## RuBiSb in P2_1/c, (1 0 0) face, 11.4 Å thin film
r2SCAN results
vacuum work function: 4.36 eV

## Ta2S, free-standing 2D crystal
PBEsol results
vacuum work function: 3.88 eV

## TaCu2Al in P4mm, (110) surface, 8.0 Å film
HSE06 results
vacuum work function: 4.38 eV

## Ti2Pt3Zn2 in R-3m, (0001) surface, 6.6 Å film
LDA results
vacuum work function: 4.77 eV

## MoVC2, (10-10) film, about 10 Å thick
PBEsol results
vacuum work function: 4.64 eV

## Ni5Ga2Si in I4/mmm, (1 0 0) face, 3.6 Å thin film
r2SCAN results
vacuum work function: 4.65 eV

## MgZr2 in C2/m, (10-11) surface, 10.9 Å film
HSE06 results
vacuum work function: 3.78 eV

## Mg4Pd5Au in P4/mmm, (1 1 0) face, 9.1 Å thin film
r2SCAN+rVV10 results
vacuum work function: 4.26 eV

## BiSb3Te6 in Imm2, (1 0 0) face, 4.3 Å thin film
HISS results
remark: doubtful
vacuum work function: 4.11 eV

## Ti3SiC in Pnma, (0 0 1) face, 11.8 Å thin film
HSE06 results
vacuum work function: 4.07 eV

## CaMgPt2Al in I-4m2, (100) surface, 8.2 Å film
r2SCAN results
vacuum work function: 3.70 eV

## HfTaS2Se2 in C2/m, free-standing 2D crystal, 1-layer-thick film
MS0 results
remark: doubtful
vacuum work function: 5.07 eV

## FeCoPtNi in I-4m2, (1 0 0) face, 5.5 Å thin film
MS-B86bl results
vacuum work function: 4.65 eV

## Au4InSi in P-1, (1 0 0) face, 13.4 Å thin film
PBEsol results
remark: doubtful: the cells may differ in a second way, such as a distortion that only some of them made, so their differences needn't come from the stated change
vacuum work function: 4.57 eV

## VCo2Si3 in R3m, (11-20) face, 3.7 Å thin film
r2SCAN results
vacuum work function: 4.62 eV

## Ru3Ir in P-6m2, (11-20) face, 8.1 Å thin film
r2SCAN results
vacuum work function: 4.53 eV

## HfZr3Nb, (010)-oriented film, ~14 Å thick, indexed on the ordered crystal's axes
PBEsol results
vacuum work function: 3.83 eV

## MgScZr2 in P4mm, (1 1 0) face, 4.5 Å thin film
r2SCAN+SOC results
vacuum work function: 3.54 eV

## MgHfZn in P4/nmm, (1 0 0) face, 8.0 Å thin film
BEEF-vdW results
vacuum work function: 3.77 eV

## VSe2 in P6_3/mmc, free-standing 2D crystal, 4-layer-thick film
r2SCAN results
remark: doubtful
vacuum work function: 5.36 eV
measured: VSe2 (P-3m1): work function 5 eV (film, 1 layer, 300 K, synchrotron photoemission)

## RhCu5Al6 in Cmmm, (0 1 0) face, 12.6 Å thin film
r2SCAN results
vacuum work function: 4.71 eV

## HfZrCuSi4 in Cmcm, (0 0 1) face, 3.7 Å thin film
HSE06 results
vacuum work function: 4.37 eV

## FePt2, (10-10)-oriented film, thickness of about 13 Å, with substitution of the outermost Fe by Mn
HISS results
vacuum work function: 4.77 eV

## Zr2PdAl in P4/mmm, (110) surface, 8.5 Å film
r2SCAN+D3(BJ) results
vacuum work function: 3.81 eV

## V2Rh3 in Immm, (0 0 1) face, 20.6 Å thin film
HSE06 results
vacuum work function: 3.89 eV

## CaLa2Pt2 in P4/mbm, (101) surface, 14.4 Å film
PBEsol results
vacuum work function: 2.89 eV

## CaZn2Sn2 in I4/mmm, (1 0 0) face, 4.5 Å thin film
WC results
vacuum work function: 3.55 eV

## VNiGe in P2_1/m, (0 0 1) face, 6.7 Å thin film
LDA results
vacuum work function: 4.68 eV

## Ta4Ir5Zn in P4/mmm, (1 1 0) face, 8.1 Å thin film
optPBE-vdW results
vacuum work function: 4.71 eV

## CoAl5 in P-3m1, (10-10) face, 7.3 Å thin film
HSE06 results
vacuum work function: 4.20 eV

## Pt7Ni4 in P-1, (1 0 0) face, 4.5 Å thin film
PBEsol results
vacuum work function: 5.56 eV

## Mg4Rh2Ag3 in P-3m1, (10-10) face, 7.7 Å thin film
r2SCAN results
vacuum work function: 3.88 eV